Simulation summary

According to MACE-MPA-0 (machine-learned potential), CdMg3ZnS2Te3 (#8) (-0.8% (001) biaxial strain) has a mean atomic volume of 29.1 Å³ per atom.
At the DFT-HSE06 level, TiPtHg (#129) (in the unit cell of TiPtAu) shows a theoretical VBM–CBM gap of 0.00 eV.
At the GW (G0W0@HSE06) level, FePTe (#14) shows a theoretical smallest direct gap of 1.790 eV.
According to PET-OMat-S (machine-learned potential), Pb2Sn2SSe3 (#25) (uniaxial strain ε = -1.5% along [010]) has a mean atomic volume of 28.0 Å³ per atom.
At the HISS level, NiAg2In (#139) shows a theoretical VBM–CBM gap of 0.00 eV.
According to DFT-HSE06, ZrRuRhGa (#216) (applied [110]–[001] shear of +2.25%) has a near-Fermi-level density of states (DOS, window half-width ≈ 0.2 eV) of 0.037 states/eV per atom, a strain-induced change in total energy of 2.813 meV atom⁻¹ and a τ_shear of 2.619 GPa.
According to DFT (LDA), lithium peroxide (#12) has a theoretical smallest direct gap of 2.994 eV. In experiments on LiO (P63/mmc), the optical gap is 3.0 eV (powder, 295 K, UV/Vis diffuse reflectance).
According to DFT-HSE06, FeCo3Ni2Zn2N2 (#69) has a mean atomic volume of 11.0 Å³ per atom.
According to DFT-HSE06, δ-lithium aluminum oxide has a theoretical VBM–CBM gap of 8.14 eV.
According to DFT-PBEsol, vanadium aluminum carbide (#166) (in the unit cell of Ti2AlC) has a phonon contribution to the basal-plane electrical resistivity at room temperature of 51.18 μΩ·cm, a c-axis electron-phonon resistivity at room temperature of 39.91 μΩ·cm, an EPC constant λ of 0.499 and an electron mean free path (EMFP) at room temperature of 2.919 nm. When unstrained V2AlC (P63/mmc) is measured, the resistivity is 80 μΩ cm (polycrystal, 295 K, four-probe).
According to rVV10, MoN2F4 (P-1) has a mean atomic volume of 16.1 Å³ per atom.
At the PBEsol+DMFT level, Hf3NbC4 (#123) (in the unit cell of Hf3ZrC4) shows a largest screened d-shell local moment in the paramagnetic phase of 0.039 μ_B, a largest instantaneous d-shell moment m_inst of 1.646 μ_B and a m*/m_band of 1.022.
According to DFT (LDA), AuIn2 (#225) has a formation energy per atom of -0.27 eV atom⁻¹. In the lab, AuIn2 (Fm-3m) shows a formation enthalpy of -18 kcal/mol (298.15 K).
According to HSE12, CdAl2Te2Se2 (#5) has a theoretical smallest direct gap of 2.703 eV.
According to BEEF-vdW, TiTaCSe2 (P3m1) has a mean atomic volume of 17.8 Å³ per atom.
At the MACE-MPA-0 (machine-learned potential) level, CoPt4 (#87) shows a Hill-averaged shear modulus G_H of 83.93 GPa, a Hill-averaged Young's modulus of 226.8 GPa, an elastic stiffness c11 of 348.7 GPa, an elastic stiffness c12 of 190.7 GPa, an elastic stiffness c13 of 219.8 GPa and an elastic stiffness c33 of 328.6 GPa.
According to WC, BaSrSn2Te4 (#10) has a formation energy per atom of -1.04 eV atom⁻¹.
According to DFT-r2SCAN, SrV2O6 (C2/m) (+0.8% biaxial strain in the (010) plane) has a static ε_r of 20.3.
According to GFN1-xTB (tight binding), β-silicon nitride (#176) (uniaxial strain ε = -2.25% along [11-20]) has a mean atomic volume of 11.2 Å³ per atom. In experiments on unstrained Si3N4 (P63/m), the volume is 10.40 Å³/atom (295 K, diffraction).
At the PET-OMAD-S (machine-learned potential) level, IrCuIn4 (#123) shows a bulk modulus K of 88 GPa.
According to DFT-r2SCAN, Mg3HgS4 (#65) has a conduction-band effective mass of 0.25 m0.
According to SevenNet-l3i5 (machine-learned potential), ZrPd3Au2 (#65) has a mean atomic volume of 17.2 Å³ per atom.
According to DFT-PBEsol, Na3SbTe3 (#160) has a mean atomic volume of 32.3 Å³ per atom.
At the PET-OMat-S (machine-learned potential) level, ZnGePAs (#160) (at 4 GPa) (remark: without LO-TO splitting) shows an ω_max(Γ) of 378 cm-1.